* strontium indium oxide Sr3InO (Pm-3m), biaxially strained by +2% in the (001) plane: HSE06 average DOS within approximately ±0.2 eV of the Fermi level 0.593 states/eV per atom, energy difference ΔE with respect to the unstrained lattice 0.817 meV/atom, average in-plane stress (σxx + σyy)/2 (tensile > 0) 0.245 GPa
* tantalum molybdenum arsenide TaMoAs2 (Imm2), (100) biaxial strain, ε∥ = +2%, ε⊥ = 0: PBEsol average DOS within approximately ±0.2 eV of the Fermi level 0.386 states/eV per atom, average Fermi velocity 4.442 10⁵ m/s, free-carrier plasma energy averaged over all directions 3.544 eV, ⟨ρλ⟩ (orientational average) 18.88 10⁻¹⁶ Ω m², energy difference ΔE with respect to the unstrained lattice 16.91 meV/atom, average in-plane stress (σxx + σyy)/2 (tensile > 0) 7.853 GPa
* L12 Pd3Ti: HISS (remark: doubtful: the average over energy may be far from the value at the Fermi level itself, and can even change the other way) average DOS within approximately ±0.2 eV of the Fermi level 0.296 states/eV per atom
* NbSiP (P4/nmm), strained +4.5% in shear between [001] and [110]: r²SCAN average DOS within approximately ±0.2 eV of the Fermi level 0.177 states/eV per atom, energy difference ΔE with respect to the unstrained lattice 4.108 meV/atom, τ 2.778 GPa
* scandium carbide Sc2C (I41/amd): PBEsol average DOS within approximately ±0.2 eV of the Fermi level 0.761 states/eV per atom, free-carrier plasma energy averaged over all directions 1.958 eV, Drude plasma frequency for light polarized in the basal plane 1.909 eV, ħω_p,c 2.050 eV, ⟨ρλ⟩ (orientational average) 25.34 10⁻¹⁶ Ω m², in-plane ρ0 × λ (⊥ c) 23.23 10⁻¹⁶ Ω m²
* Y2Au2Al (Cmmm): PBEsol average DOS within approximately ±0.2 eV of the Fermi level 0.628 states/eV per atom, G_VRH 33.19 GPa, VRH-averaged elastic modulus E 87.89 GPa, VRH Poisson's ratio 0.324, longitudinal sound speed in the polycrystalline material 3.743 km/s, transverse wave speed cT in a polycrystalline solid 1.911 km/s
* A15 V3Ga (Pm-3n), -3% biaxial strain in the (001) plane: LDA average DOS within approximately ±0.2 eV of the Fermi level 1.328 states/eV per atom, energy difference ΔE with respect to the unstrained lattice 12.83 meV/atom, average in-plane stress (σxx + σyy)/2 (tensile > 0) -7.567 GPa
* Nb2Ge (P4/nmm): HSE12s average DOS within approximately ±0.2 eV of the Fermi level 0.418 states/eV per atom
* C15 Co2Ti (Fd-3m), biaxially strained by +3% in the (110) plane: MS-PBEl average DOS within approximately ±0.2 eV of the Fermi level 1.425 states/eV per atom, energy difference ΔE with respect to the unstrained lattice 25.52 meV/atom, average in-plane stress (σxx + σyy)/2 (tensile > 0) 10.88 GPa
* Sc-Cu-Sn compound ScCu2Sn3 (P6/mmm): PBEsol average DOS within approximately ±0.2 eV of the Fermi level 0.658 states/eV per atom, C11 74.00 GPa, C12 83.27 GPa, C13 51.90 GPa, C33 145.0 GPa, C44 -12.34 GPa
* Cu2ZrAs2 (P-3m1): r2SCAN+D3(BJ)+SOC average DOS within approximately ±0.2 eV of the Fermi level 0.140 states/eV per atom
* scandium gallium aluminum germanide Sc3GaAl3Ge2 (P-62m): PBEsol average DOS within approximately ±0.2 eV of the Fermi level 0.434 states/eV per atom, G_VRH 58.97 GPa, VRH-averaged elastic modulus E 146.2 GPa, C11 171.1 GPa, C12 60.97 GPa, C13 56.63 GPa
* NiPt (R-3m), +2.25% biaxial strain in the (10-10) plane: HLE17 average DOS within approximately ±0.2 eV of the Fermi level 0.848 states/eV per atom, average Fermi velocity 4.306 10⁵ m/s, spin polarization around the Fermi energy -61.54 %, maximum local spin moment 0.855 μ_B [experiment: unstrained Ni0.5Pt0.5 (alloy, Fm-3m): ordered moment 0.28 μB (for Ni, magnetic diffuse neutron scattering)]
* strontium gold antimonide Sr2AuSb (R-3m), lattice parameters set to Sr2AuAs values: TPSS average DOS within approximately ±0.2 eV of the Fermi level 0.325 states/eV per atom, average Fermi velocity 2.114 10⁵ m/s
* VSi (P213): OFR2 average DOS within approximately ±0.2 eV of the Fermi level 0.479 states/eV per atom
* gold silicide Au3Si (Cmmm): BEEF-vdW (remark: doubtful: it relaxed to a cell whose proportions differ from the given one's by over 8%) average DOS within approximately ±0.2 eV of the Fermi level 0.429 states/eV per atom, average Fermi velocity 7.734 10⁵ m/s
* Ta2HfSi2C5 (P3m1): rVV10 average DOS within approximately ±0.2 eV of the Fermi level 0.322 states/eV per atom
* PtVSSe3 (Pm): LDA average DOS within approximately ±0.2 eV of the Fermi level 0.451 states/eV per atom, spin polarization around the Fermi energy 41.50 %, maximum local spin moment 0.919 μ_B
* Cr2SiMoC4 (P3m1): BLYP average DOS within approximately ±0.2 eV of the Fermi level 0.593 states/eV per atom, spin polarization around the Fermi energy 25.53 %, maximum local spin moment 1.935 μ_B
* barium copper arsenide BaCu2As2 (P4/mmm): rev-vdW-DF2 average DOS within approximately ±0.2 eV of the Fermi level 0.421 states/eV per atom
* V3PtN (Pmmm): HSE06 average DOS within approximately ±0.2 eV of the Fermi level 0.423 states/eV per atom
* Nb4VN5 (Amm2): r²SCAN average DOS within approximately ±0.2 eV of the Fermi level 0.111 states/eV per atom
* Ta-Rh-Pt compound TaRhPt (Imm2): PBEsol average DOS within approximately ±0.2 eV of the Fermi level 0.669 states/eV per atom, average Fermi velocity 4.657 10⁵ m/s, G_VRH 104.7 GPa, VRH-averaged elastic modulus E 278.6 GPa, free-carrier plasma energy averaged over all directions 5.498 eV, ⟨ρλ⟩ (orientational average) 8.995 10⁻¹⁶ Ω m²
* LuTe (P-6m2), on the lattice of ZrTe: LDA average DOS within approximately ±0.2 eV of the Fermi level 0.920 states/eV per atom, average Fermi velocity 3.918 10⁵ m/s